| Crystal | Symmetry | Case | measured | Theory | Remark | Result |
|---|---|---|---|---|---|---|
| tetragonal ScMg5Ca4(110) | P4/mmm, no. 123 | 5.4 Å slab | - | GGA-PBEsol | - | electronic DOS in a window of about ±0.2 eV centered on the Fermi energy 1.108 states/eV per atom |
| cubic NiCu3Co16Ti4 | P-43m, no. 215 | - | - | GGA-PBEsol | - | electronic DOS in a window of about ±0.4 eV centered on the Fermi energy 1.258 states/eV per atom; spin polarisation near the Fermi level -53.79 %; maximum spin magnetic moment on a single atom 1.225 μB; mixing energy relative to TiCo4Cu and TiCo4Ni in the F-43m structure -0.313 meV/atom |
| monoclinic MoTa2Zr2C5 | C2/m, no. 12 | neutral carbon monovacancy (next to 3 Mo and 3 Zr), 30-atom cell, μ_i = μ_i(pure element) | - | MS-B86bl | doubtful: it includes the strain energy of another functional's geometry | formation energy -0.32 eV |
| cubic LiI(110) | - | 10.5 Å slab | LiI (Fm-3m): electron affinity 1.4 eV | r²SCAN | - | E_vac − E_CBM 1.73 eV |
| Sc3Ru2Cu | P4/mmm | (110) surface, 6.8 Å film | - | GGA-PBEsol | - | E_surf 1.95 J/m² |
| tetragonal NiPt3Fe2(110) | P4/mmm, no. 123 | 7.6 Å slab | - | HSE | - | net magnetic moment μ 1.51 Bohr magnetons per atom |
| monoclinic HgCd2MgS4 | Pm, no. 6 | - | - | r²SCAN | - | a 6.725 angstrom; unit-cell edge length b 4.141 angstrom; unit cell dimension c 7.136 angstrom |
| tetragonal VHf4N4(110) | I4/m, no. 87 | 4.9 Å slab | - | HSE | - | electronic DOS in a window of about ±0.2 eV centered on the Fermi energy 0.435 states/eV per atom |
| monoclinic CoCuBaF6 | C2, no. 5 | - | - | PBEsol+DMFT | - | largest paramagnetic-state d-shell local moment at long times 2.927 μB; maximum instantaneous local moment of a d shell 2.939 μB |
| triclinic Zn2La13 | P-1, no. 2 | neutral lanthanum self-interstitial, 30-atom supercell, La-rich conditions | - | HSE | doubtful: it includes the strain energy of another functional's geometry | formation energy 1.14 eV |
| orthorhombic ZnCdO2 | Cmmm, no. 65 | antimony incorporated on the cadmium sublattice, 1 of 8 replaced | - | GGA-PBEsol | - | substitutional energy 0.39 eV |
| PdRbF6 | - | (11-20)-oriented slab, roughly 8 angstroms thick, using the ordered phase's crystallographic axes | - | r²SCAN | - | workfunction 9.25 eV |
| tetragonal AlCu3Ca2Ge4 | P-4m2, no. 115 | neutral oxygen at an interstitial site, periodic cell with 30 atoms | - | AM05 | - | electronic DOS in a window of about ±0.4 eV centered on the Fermi energy 0.294 states/eV per atom |
| orthorhombic Tl2O2ClBr | Pmm2, no. 25 | tellurium incorporated on the bromine sublattice, 1 of 4 replaced | - | rVV10 | - | net magnetic moment of the simulation cell (spin only) 1.002 μB; maximum spin magnetic moment on a single atom 0.559 μB |
| monoclinic CdZn7Hg2S4Se6 | Cm, no. 8 | - | - | r²SCAN | - | mean separation ⟨d⟩ between zinc and its 4 closest neighbors 2.432 angstrom; mean separation ⟨d⟩ between cadmium and its 4 closest neighbors 2.605 angstrom |
| CsAlH2 | Cmcm | - | - | HSE | - | computed band gap 1.43 eV |
| cubic MnCs2Cl6 | Fm-3m, no. 225 | - | - | DSH | doubtful | computed widest gap in the density of states around E_F 3.668 eV |
| tetragonal PtTi10Sb5 | I422, no. 97 | neutral titanium monovacancy (6-fold site), periodic cell with 32 atoms | - | HSE | - | electronic DOS in a window of about ±0.4 eV centered on the Fermi energy 0.582 states/eV per atom |
| hexagonal GaAgSc | P-6m2, no. 187 | - | - | SOGGA | - | electronic DOS in a window of about ±0.4 eV centered on the Fermi energy 0.652 states/eV per atom |
| monoclinic Cu3Ag4(001) | C2/m, no. 12 | 7.5 Å slab | - | HISS | doubtful | electronic DOS in a window of about ±0.2 eV centered on the Fermi energy 0.206 states/eV per atom |
| tetragonal MnRbSe2(100) | I-4m2, no. 119 | 7.9 Å slab | - | GGA-PBEsol | - | E_surf 0.36 J/m² |
| orthorhombic VTiO4 | Imm2, no. 44 | - | - | GGA-PBEsol | - | a 3.726 angstrom; unit-cell edge length b 3.754 angstrom; unit cell dimension c 9.370 angstrom; theoretical density 4.126 g/cm³; nearest-neighbor distance averaged over all atoms 1.905 angstrom; shortest interatomic distance 1.895 angstrom |
| tetragonal Al4Cu2Ag(100) | I4mm, no. 107 | 5.5 Å slab | - | r²SCAN | doubtful: the cells may differ in a second way, such as a distortion that only some of them made, so their differences needn't come from the stated change | electronic DOS in a window of about ±0.2 eV centered on the Fermi energy 0.387 states/eV per atom |
| monoclinic InAl7B2N4As6 | Pm, no. 6 | - | - | SevenNet-0 (machine-learned potential) | doubtful: it relaxed to a cell whose proportions differ from the given one's by over 8% | ΔE_f -0.38 eV per atom |
| triclinic Ga2Al4AsP5 | P1, no. 1 | - | - | r²SCAN | - | m_h* (harmonic average over directions) 0.387 m_e; median optical transition energy 5.090 eV; mixing energy relative to Ga6AsP5 and Al6AsP5 in the R3 structure 3.639 meV/atom |
| cubic InPdZrLi | F-43m, no. 216 | neutral antisite zirconium on the palladium sublattice, periodic cell with 32 atoms | - | GGA-PBEsol | doubtful: the moment doesn't fit the electron count, so bands are partly filled on this k-mesh | net magnetic moment of the simulation cell (spin only) 3.482 μB; maximum spin magnetic moment on a single atom 0.805 μB |
| tetragonal AuIrSr2C | P4/mmm, no. 123 | - | - | GGA-PBEsol | - | electronic DOS in a window of about ±0.4 eV centered on the Fermi energy 0.355 states/eV per atom |
| Nb4SiBi2 | I4/mcm | - | - | GGA-PBEsol | - | elastic constant C33 282.4 GPa; elastic constant C44 77.21 GPa; VRH Poisson's ratio 0.253; speed of sound (longitudinal, polycrystalline) 4.761 km s⁻¹; transverse wave speed c_T in a polycrystalline solid 2.739 km s⁻¹; θ_D^el 336.9 K |
| Co5Pd2 | C2/m | (100) surface, 8.4 Å film | - | PBEsol+SOC | - | net magnetic moment μ 1.37 Bohr magnetons per atom |
| orthorhombic In3CuAu2Y2Ca(110) | Amm2, no. 38 | 7.1 Å slab | - | GGA-PBEsol | - | E_surf 1.22 J/m² |
| tetragonal Co2CsP2 | I4/mmm, no. 139 | - | - | GGA-PBEsol | without LO-TO splitting | highest optical phonon frequency at Γ 400 cm⁻¹ |
| C40 TiSi2 | P6_222, no. 180 | - | TiSi2 (Fddd): volume 14.14 Å³/atom (diffraction) | GGA-PBEsol | - | volume per atom 13.8 Å³/atom |